Computed values

Formula, Space group, System, expt., Method, Volume per atom [Å³/atom]
hexagonal tungsten mononitride, "P-6m2, no. 187", -, volume 10.23 Å³/atom (diffraction), PBE, 10.3
Heusler MnFe2Si, -, -2.4% uniaxial strain along [111], unstrained MnFe2Si (Fm-3m): volume 10.92 Å³/atom (diffraction), PBEsol, 10.4